ZnCuAgSiSe4 (space group I-4, #82), under biaxial strain of +1% in the (100) plane
functional: DFT-LDA
calculated minimum direct energy gap: 0.201 eV

Au-In-Sn compound AuInSn (space group P4_2/mmc, #131)
functional: HSE06 hybrid DFT
volume: 24.5 Å³ per atom

ZnAlPSe (space group R3m)
functional: DFT (PBEsol)
incompressibility: 76 GPa

FeAl (iron monoaluminide) (space group Imma, #74), under biaxial strain of +3% in the (001) plane
functional: DFT (PBEsol)
remark: without LO-TO splitting
highest optical phonon frequency at Γ: 379 cm-1

CuNiP (copper nickel phosphide) (space group F-43m, #216)
functional: r2SCAN meta-GGA
ΔEf: -0.28 eV/atom

La-Au-Sn compound LaAuSn (space group P6_3mc, #186), under biaxial strain of +1% in the (0001) plane
functional: PET-OMat-S (machine-learned potential)
E_strain: 2.176 meV per atom
average in-plane stress (σxx + σyy)/2 (tensile > 0): 1.314 GPa

LuNiSiN (space group P4/nmm)
functional: DFT-LDA
ΔEf: -1.28 eV/atom

FeCo2In4 (space group I4/mmm)
functional: PBEsol+DMFT
largest persistent d-electron local moment in the paramagnet: 0.955 μ_B
max. instantaneous d moment: 1.973 μ_B
quasiparticle mass enhancement 1/Z: 1.914

Zr2InN (zirconium indium nitride) (space group R-3m, #166)
functional: HSE06 hybrid DFT
near-Fermi-level density of states (DOS, window half-width ≈ 0.2 eV): 0.359 states/eV per atom
average electron speed at the Fermi level: 4.564 10⁵ m/s

Y-Zr-Al compound YZr2Al (space group P4/mmm, #123), cell parameters taken from ScZr2Al
functional: SevenNet-l3i5 (machine-learned potential)
remark: without LO-TO splitting
highest optical phonon frequency at Γ: 295 cm-1

ordered Mg0.5Hg0.25Zn0.25Te (space group I-42m, #121)
functional: M06-2X
calculated energy band gap: 4.11 eV

HgZnSSe (space group P3m1), +3% biaxial strain in the (0001) plane, other dimensions held
functional: DFT (PBEsol)
E_strain: 15.45 meV per atom
average in-plane stress (σxx + σyy)/2 (tensile > 0): 3.275 GPa

Cd2Fe3Si (cadmium iron silicide) (space group R-3m, #166), under biaxial strain of +2.4% in the (0001) plane
functional: SevenNet-0 (machine-learned potential)
minimum optical phonon frequency ω_min at the Γ point (imaginary modes negative): 77.93 cm-1

Ni2B (dinickel boride) (space group I4/mcm, #140), 8 GPa
functional: r2SCAN meta-GGA
lattice parameter a: 4.888 angstrom
c-axis length: 4.167 angstrom
D_calc: 8.553 g/cm³
avg. NN distance rNN: 2.092 angstrom
⟨d⟩ from the Ni site to its 15 NNs: 2.423 angstrom
experimental value: Ni2B (CuAl2 type, I4/mcm) at ambient pressure: density = 7.9 g/cm³; Ni2B (I4/mcm) at ambient pressure: a = 4.992, c = 4.247 Å

Li2BaSe2 (lithium barium selenide) (space group P-3m1, #164)
functional: TASK
harmonic average of the effective mass of holes over crystal directions: 0.703 m₀

L12 Pt3Hf
functional: DFT-LDA
volume: 15.5 Å³ per atom
experimental value: Pt3Hf (P63/mmc): volume = 15.83 Å³/atom (diffraction)

Ba3Mg2CdO6 (barium magnesium cadmium oxide) (space group C2, #5)
functional: rSCAN
remark: doubtful: it includes the strain energy of another functional's geometry
ΔH_mix relative to BaMgO2 (P3121) and BaCdO2 (P3121): 0.807 meV per atom

ZrTaS4 (zirconium tantalum sulfide) (space group Cm, #8)
functional: r2SCAN+D3(BJ)
D_calc: 5.311 g/cm³
avg. NN distance rNN: 2.484 angstrom
lattice parameter a: 12.40 angstrom
unit-cell parameter b: 3.417 angstrom
c-axis length: 5.989 angstrom
conventional unit cell angle β: 99.44 °

Ti-Ru-Ga compound Ti3Ru2Ga (space group P4/mmm, #123)
functional: DFT (PBEsol)
remark: without LO-TO splitting
highest optical phonon frequency at Γ: 330 cm-1

ZnNa2SiS4 (space group I-4, #82)
functional: r2SCAN+D3(BJ)-ATM
remark: doubtful
harmonic average of the effective mass of holes over crystal directions: 1.774 m₀

MgCd2Zn3O6 (magnesium cadmium zinc oxide) (space group P3m1, #156)
functional: mBJ
calculated energy band gap: 1.48 eV

Cu2Te (cuprous telluride) (space group P4_32_12, #96)
functional: r2SCAN meta-GGA
calculated minimum direct energy gap: 0.800 eV

Zr-Ti-Zn-In compound ZrTi2ZnIn2 (space group I4/mmm, #139)
functional: PET-OMat-S (machine-learned potential)
incompressibility: 94 GPa

rock-salt barium monoxide, under biaxial strain of -0.5% in the (001) plane
functional: r2SCAN meta-GGA
remark: doubtful: two programs disagree under PBEsol; without LO-TO splitting
highest optical phonon frequency at Γ: 117 cm-1
experimental value: unstrained BaO (Fm-3m): highest zone-centre phonon = 146 cm⁻¹ (infrared TO mode)